With HSE06@PBE, we obtain for BN [P6_3/mmc, No. 194] a theoretical smallest direct gap of 6.516 eV. As measured, BN (hexagonal (layered), P63/mmc) has a smallest direct gap of 6.42 eV (film, 300 K, photocurrent excitation spectroscopy).
Calculations on fluorite-type ScH2 with DFT (PBE) yield an elastic constant C44 of 81.11 GPa, a Poisson's ratio (Hill average) of 0.227, a longitudinal speed of sound in a polycrystal of 8.217 km/s, a transverse speed of sound in a polycrystal of 4.886 km/s and an elastic Debye temperature of 774.4 K.
Calculations on AlB2N2P [P3m1, No. 156] (-1% equibiaxial strain in (0001)) with DFT (PBEsol) yield an elastic Debye temperature of 909.9 K.
Calculations on Ta3W3Al2 [R32, No. 155] with PET-OMAD-S (machine-learned potential) yield an elastic constant C44 of 110.6 GPa, a Poisson's ratio (Hill average) of 0.305, a longitudinal speed of sound in a polycrystal of 4.705 km/s, a transverse speed of sound in a polycrystal of 2.493 km/s and an elastic Debye temperature of 328.7 K.
Calculations on delafossite LaCuO2 with DFT-LDA (remark: without LO-TO splitting) yield a highest zone-center phonon of 673 cm-1. Experimentally, it has a highest zone-centre phonon of 652 cm⁻¹ (3-layer polytype, powder, Raman).
With DFT (PBEsol), we obtain for MoRu3 [P-6m2, No. 187] a lattice constant a of 2.715 Å, a lattice constant c of 8.654 Å, a density of 11.99 g/cm³ and a mean distance to the nearest neighbour of 2.652 Å.
With WC, we obtain for NbRuAl2 [I-4m2, No. 119] a density of states within about 0.2 eV of the Fermi level of 0.535 states/eV per atom and a mean Fermi velocity of 3.710 10⁵ m/s.
With r2SCAN+D3(BJ), we obtain for 2H-SnS2 (-1% equibiaxial strain in (0001)) a volume of 22.7 Å³/atom.
With r2SCAN meta-GGA, we obtain for AuIn2 [Fm-3m, No. 225] (+0.8% equibiaxial strain in (001)) a density of states within about 0.2 eV of the Fermi level of 0.332 states/eV per atom, a mean Fermi velocity of 12.06 10⁵ m/s, an energy relative to the unstrained cell of 0.199 meV/atom and a mean in-plane stress, positive in tension of 0.454 GPa.
Calculations on brucite (MgH2O2) (+3% equibiaxial strain in (0001)) with PBE+D3(BJ) yield a lattice constant a of 3.248 Å, a lattice constant c of 4.534 Å, a density of 2.339 g/cm³, a mean distance to the nearest neighbour of 1.200 Å, a shortest distance from H to its first shell of neighbours of 0.966 Å and a longest distance from H to its first shell of neighbours of 0.966 Å. Experimentally, unstrained MgH2O2 (P-3m1) has a density of 2.4 g/cm³ (293 K). Experimentally, unstrained MgH2O2 (brucite, P-3m1) has a = 3.13, c = 4.74 Å.
With r2SCAN meta-GGA, we obtain for LaGa2 [P6/mmm, No. 191] a formation energy of -0.82 eV/atom. As measured, it has a formation enthalpy of -208 kJ/mol, or -0.717 eV per atom (give or take 0.025, by direct synthesis calorimetry).
Calculations on GaAl2P2As [P3m1, No. 156] (+1% equibiaxial strain in (0001)) with DFT (PBEsol) yield a hole mass (harmonic mean over directions) of 0.258 m_e, an energy relative to the unstrained cell of 2.229 meV/atom and a mean in-plane stress, positive in tension of 1.728 GPa.